SnGeSTe (space group R3m) by vdW-DF-C09 → theoretical Eg^dir 0.225 eV
NbHf2ScO8 (space group I-4) by r²SCAN+rVV10 → theoretical Eg^dir 3.916 eV
SrBaTe2 (space group P4/mmm) by HSE06 → theoretical Eg^dir 2.403 eV
KLi2Sb (space group Pmmn), on the lattice of KLi2As by HSEsol → theoretical Eg^dir 1.481 eV
Ga5P3Sb2 (space group I-4m2), constrained to the Al5P3Sb2 lattice by HSE06 → theoretical Eg^dir 0.997 eV
Al5P2AsSb2 (space group R3m), -3% biaxial (0001) strain at constant perpendicular cell length by HISS+SOC → theoretical Eg^dir 1.490 eV, E(ε) − E(0) 26.37 meV/atom, average in-plane stress (tensile positive) -6.231 GPa
MgCd3S2Se2 (space group P3m1) by HSE06 → theoretical Eg^dir 2.061 eV
MgZn3O4 (space group P-4m2) by r²SCAN0 → theoretical Eg^dir 3.967 eV; vs experimental value: Mg0.25Zn0.75O (alloy, wurtzite, P63mc): band gap 3.8 eV (film, 300 K, optical absorption)
AlSb, +1.5% biaxial (110) strain at constant perpendicular cell length by HSE06 → theoretical Eg^dir 1.909 eV; vs experimental value: unstrained AlSb (F-43m): smallest direct gap 2.22 eV (300 K, optical)
RbNa2F3 (space group Immm) by optB86b-vdW → theoretical Eg^dir 5.689 eV
LaCuO2 (space group P63/mmc), +1% biaxial strain in the (0001) plane, other dimensions held by HSE06 → theoretical Eg^dir 3.949 eV
LuAcNa2Se4 (space group P2/m) by r²SCAN+SOC → theoretical Eg^dir 2.376 eV
PtSeBr2 (space group P21/m), on the lattice of PtTeBr2 by r²SCAN+rVV10 → theoretical Eg^dir 1.708 eV
Pt2Se2ClF3 (space group P1) by rVV10 → theoretical Eg^dir 1.510 eV
LaSeCl (space group Pnma), on the lattice of LaTeCl by evGW0@r²SCAN → theoretical Eg^dir 3.678 eV
GaInO3 (space group Cmc21), +1.5% uniaxial strain parallel to [100] by RS-DDH → theoretical Eg^dir 4.046 eV; vs experimental value: unstrained GaInO3 (β-Ga2O3 type, C2/m): band gap 3.3 eV (approximate)
LiNaSe (space group P42/mmc) by optB86b-vdW → theoretical Eg^dir 2.530 eV
RbBeCl3 (space group Cmc21), +0.8% uniaxial strain along [001] by HISS → theoretical Eg^dir 7.483 eV
SrZnAsF (space group P4/nmm) by PBEsol → theoretical Eg^dir 0.686 eV
Al2In3P3As2 (space group R3m), at 6 GPa by PBE0 → theoretical Eg^dir 2.518 eV
In2S3 (space group C2/m), +3% biaxial strain in the (001) plane, other dimensions held by CAM-B3LYP+SOC → theoretical Eg^dir 4.421 eV; vs experimental value: unstrained In2S3 (β, tetragonal, spinel type, I41/amd): smallest direct gap 2.03 eV
Al2S3 (space group Imm2) by PBE0 → theoretical Eg^dir 3.778 eV; vs experimental value: Al2S3 (P61): band gap 4.1 eV
NbTaBaO6 (space group Cm), -0.75% uniaxial strain parallel to [001] by rVV10 → theoretical Eg^dir 3.712 eV
B2Al2N3As (space group Cmm2) by HISS (remark: doubtful) → theoretical Eg^dir 0.401 eV
Ga2GeTe (space group I-42d), at 4 GPa by DD-r²SCANH → theoretical Eg^dir 1.417 eV
SiSn (space group P63mc), biaxially strained by +1% in the (0001) plane by r2SCAN → theoretical Eg^dir 0.470 eV
LuFrS2 (space group P63/mmc) by DD-r²SCANH → theoretical Eg^dir 4.003 eV
ZnHgCdMg2Se5 (space group Cm), constrained to the Mg2CdHgZnS5 lattice by HISS+SOC → theoretical Eg^dir 2.712 eV
LuLiS2 (space group I41/amd) by PBEsol → theoretical Eg^dir 1.718 eV
GaAl3O4 (space group P1), -2.4% uniaxial strain parallel to [001] by HSE12 → theoretical Eg^dir 4.061 eV
AlLaCN2O2 (space group P3m1) by r²SCAN+rVV10 → theoretical Eg^dir 3.382 eV
SnGeSeTe (space group R3m), +3% biaxial strain in the (0001) plane, other dimensions held by BEEF-vdW → theoretical Eg^dir 0.802 eV